Calculated properties

[PET-MAD-S 1.6 (machine-learned potential)] ScAlP2 in P3m1: bulk modulus B_0 = 72 GPa
[PBEsol] cubic SnTe: bulk modulus B_0 = 48 GPa [observed: bulk modulus 37.8 GPa (isotropic average of measured elastic constants)]
[PET-OMAD-S (machine-learned potential)] ordered YZn0.5Hg0.5 in Fm-3m: bulk modulus B_0 = 65 GPa
[PBEsol] hawleyite (CdS), (110) in-plane biaxial strain of +0.75%: bulk modulus B_0 = 60 GPa [observed: unstrained CdS (P63mc): bulk modulus 64.3 GPa]
[PBEsol] ordered Cd0.75Hg0.25S in P-43m: bulk modulus B_0 = 61 GPa
[PBEsol] TaMoN2 in P-6m2: bulk modulus B_0 = 365 GPa
[PBEsol] NaTl-type NaIn: bulk modulus B_0 = 26 GPa
[PBEsol] ZrCoBi in F-43m: bulk modulus B_0 = 134 GPa